[r2SCAN+rVV10] orthorhombic Nb1 Te1 [Pmmn], spin polarization neglected: computed bandgap energy = 0.0 eV
[r2SCAN+rVV10] BiSnSe2Br [C2/m]: density = 6.27 g/cm³, energy relative to the most stable decomposition products = 41 meV atom⁻¹, cohesive energy per atom = 3.11 eV/atom
[r2SCAN] monoclinic B2 Cs1 Nb1 O6 [Cm]: maximum zone-center phonon frequency without the nonanalytic correction = 1370 cm⁻¹, frequency of the most intense Raman mode in the 120–400 cm⁻¹ range = 245 cm⁻¹, Raman scattering efficiency of the strongest peak in the 120–400 cm⁻¹ range = 201.7 10⁻⁹ per cm and steradian, differential Raman cross-section per unit volume summed over all non-LO lines between 120 and 400 cm⁻¹ = 321.1 10⁻⁹ per cm and steradian, Raman area ratio A_peak/A_total (strongest peak within 120–400 cm⁻¹ over full spectrum) = 22 %
[phonons alone in PBEsol, at 300 K] Zr4RuOs3 [I4/mmm]: 300 K mean free path of conduction electrons = 42.0 nm
[HSE06] monoclinic N1 Na1 O3 [Cc]: computed Eg (direct) = 5.52 eV
[r2SCAN] monoclinic O5 Te2 [P2_1]: magnetization M = 0.0 μ_B/atom
[r2SCAN+rVV10] monoclinic Ag2 Bi1 Te4 Tl3 [C2/m]: volume per atom = 31 A^3/atom
[r2SCAN+rVV10] tetragonal Br4 O1 W1 [I4]: conduction-band effective mass = 1.28 m_0
[r2SCAN+rVV10, averaged at 300 K] hexagonal As1 Na1 Sn1 [P6_3mc]: average hole effective mass = 0.45 m_0
[r2SCAN] orthorhombic O5 Te1 Tl1 V1 [Pna2_1]: volume per atom = 16 A^3/atom
[PBEsol] orthorhombic Cu2 O4 Sr1 [Ibam]: volume per atom = 14 A^3/atom
[r2SCAN] BaIrB [Cmce]: magnetization M = 0.0 μ_B/atom
[r2SCAN] orthorhombic B1 Na1 Pt1 [Pbam]: magnetization M = 0.0 μ_B/atom
[HSE06+D3] trigonal Bi1 I1 S1 [P3m1]: E_f = -0.4 eV/atom [measured: Bi1 I1 S1 (Pnma): formation enthalpy = -121.7 kJ/mol (powder, 298 K, EMF of concentration cells)]
[HSE06] fluorite-type CoF2: computed bandgap energy = 5.6 eV
[r2SCAN] CsCl-type CsBr [Pm-3m]: density = 4.37 g/cm³, cohesive energy per atom = 3.03 eV/atom [measured: density = 4.44 g/cm³ (CsCl type, 293 K), cohesive energy = 591 kJ/mol (heats of formation)]